According to HSE06, Sr2CdGe2OS6 (space group P-421m) (at the r2SCAN geometry) has a theoretical band gap E_g of 3.58 eV. Experimentally, it has a band gap of 3.13 eV (powder, 295 K, diffuse reflectance).
At the PBE+D3 level, NaGe3P3 (space group Pmc21) shows a mean atomic volume of 21.8 Å³/atom. When it is measured, the volume is 22.51 Å³/atom (93 K, diffraction).
At the r2SCAN level, cotunnite-type ThS2 shows a theoretical lowest direct bandgap of 1.43 eV.
At the PBEsol, harmonic, on the crystal relaxed again in that level, silver tungsten oxide (Ag2WO4) (space group Pnn2) shows a highest Γ-point phonon frequency including LO-TO splitting of 870 1/cm.
According to revPBE, cubic TiC has an E_form of -0.79 eV per atom. In experiments on TiC (Fm-3m), the formation enthalpy is -184.1 kJ/mol (298.15 K, oxygen bomb calorimetry).
According to rVV10, RbBa2P5O15 (space group Pc) has a mean atomic volume of 15.2 Å³/atom. When it is measured, the volume is 14.94 Å³/atom (173 K, diffraction).
According to vdW-DF3-opt2, layered LiCoO2 has an isotropic shear modulus of 91.8 GPa, an isotropic Young's modulus of 230 GPa, a Poisson's ratio of a randomly oriented polycrystal of 0.253, an elastic stiffness constant C11 of 361 GPa, an elastic stiffness constant C12 of 106 GPa and an elastic stiffness constant C13 of 70.6 GPa. Experimentally, it has a shear modulus of 80 GPa (pulse-echo ultrasound), a Young's modulus of 191 GPa (nanoindentation) and a Poisson's ratio of 0.24 (pulse-echo ultrasound).
At the HSE06+D3 level, sodalite-type Ca4Al6WO16 (space group I-43m) (remark: D3 may have made this false) shows an incompressibility of 92 GPa. Experimentally, Ca4Al6WO16 (sodalite type) has a bulk modulus of 59 GPa.
At the HSEsol level, C14 YOs2 shows a mean atomic volume of 17.4 Å³/atom.
At the MACE-MPA-0 (a learned potential that was trained on PBE), at its own relaxed structure and not DFT's level, MoSi2-type OsAl2 shows a mean atomic volume of 13.8 Å³/atom.
At the B3LYP level, cobalt antimonide (CoSb3) (space group Im-3) shows a theoretical lowest direct bandgap of 0.79 eV. In the lab, it shows a band gap of 0.23 eV (skutterudite).
According to vdW-DF3-opt2, α-SrSiO3 (space group C2/c) has an E_form of -3.19 eV per atom. Experimentally, SrSiO3 (C2/c) has a formation enthalpy of -390.6 kcal/mol.
At the HSE06 level, tetragonal V5Si3 shows a mean atomic volume of 12.6 Å³/atom. When V5Si3 (I4/mcm) is measured, the volume is 13.21 Å³/atom (diffraction).
At the RPBE level, orthopyroxene-type MnGeO3 shows a longitudinal sound speed of 4.31 km s⁻¹, a transverse elastic wave velocity of 2.59 km s⁻¹ and a Debye temperature T_D of 358 K. In the lab, it shows a Debye temperature of 230 K (orthopyroxene (enstatite type), calorimetric, from heat capacity between 15.6 and 29 K). In the lab, MnGeO3 (ilmenite structure, R-3) shows a longitudinal speed of sound of 6.96 km/s (polycrystal) and a transverse speed of sound of 3.61 km/s (polycrystal).
According to BEEF-vdW, alpha-Hf has an elastic stiffness constant C33 of 203 GPa, an elastic stiffness constant C44 of 55.5 GPa and an elastic stiffness constant C66 of 57.2 GPa. Experimentally, it has a C33 of 196.9 GPa (single crystal, 300 K), a C44 of 55.7 GPa and a C66 of 57.2 GPa (hcp, single crystal, 73 K, contains 4.1 mass% Zr).
According to LDA, BaGd2CuO5 (space group Pnma) has a high-frequency relative permittivity of 9.20.